{"formula": "CaSbS3", "sg": "No. 148", "xc": "HSE06+D3(BJ)", "calculated smallest valence-to-conduction band gap at the same k-point [eV]": 2.636}
{"formula": "Mo2W2Se3Te5", "sg": "No. 156", "case": "-1.5% biaxial strain in the (0001) plane", "xc": "r2SCAN+rVV10", "calculated smallest valence-to-conduction band gap at the same k-point [eV]": 0.941}
{"formula": "CdAuF5", "sg": "P-1", "case": "-2.25% biaxial strain in the (001) plane, other dimensions held", "xc": "r2SCAN meta-GGA", "calculated smallest valence-to-conduction band gap at the same k-point [eV]": 2.692}
{"formula": "tausonite (TiSrO3)", "case": "+2.4% biaxial strain in the (111) plane", "xc": "HSE06 hybrid DFT", "calculated smallest valence-to-conduction band gap at the same k-point [eV]": 3.418, "measured": "unstrained TiSrO3 (cubic perovskite, Pm-3m): smallest direct gap 3.77 eV (single crystal, 300 K, spectroscopic ellipsometry)"}
{"formula": "Sc2CF2", "sg": "No. 164", "xc": "r2SCAN meta-GGA", "calculated smallest valence-to-conduction band gap at the same k-point [eV]": 1.732}
{"formula": "Sn2MgS2Se", "sg": "No. 107", "xc": "r2SCAN meta-GGA", "calculated smallest valence-to-conduction band gap at the same k-point [eV]": 0.512}
{"formula": "KNaBeGeCl6", "sg": "R3", "xc": "HSE06 hybrid DFT", "calculated smallest valence-to-conduction band gap at the same k-point [eV]": 5.394}
{"formula": "Ag2MgSiS2Se2", "sg": "No. 5", "xc": "HSE06 hybrid DFT", "calculated smallest valence-to-conduction band gap at the same k-point [eV]": 2.299, "directional harmonic mean hole mass ⟨1/mh*⟩⁻¹ [m₀]": 0.971}
{"formula": "Pb2CoNbO6", "sg": "Fm-3m", "xc": "mBEEF", "calculated smallest valence-to-conduction band gap at the same k-point [eV]": 1.637}
{"formula": "Li2BeSnSe4", "sg": "I-4", "case": "at 1.5 GPa", "xc": "rev-vdW-DF2", "calculated smallest valence-to-conduction band gap at the same k-point [eV]": 1.779}
{"formula": "Hf2AgCuK2Se6", "sg": "No. 38", "case": "on the lattice of K2CuAgHf2S6", "xc": "HSE06 hybrid DFT", "calculated smallest valence-to-conduction band gap at the same k-point [eV]": 0.912, "50th-percentile optical transition energy [eV]": 5.248}
{"formula": "ordered Hg0.2Zn0.8Te", "sg": "No. 160", "xc": "HSE06 hybrid DFT", "calculated smallest valence-to-conduction band gap at the same k-point [eV]": 1.286}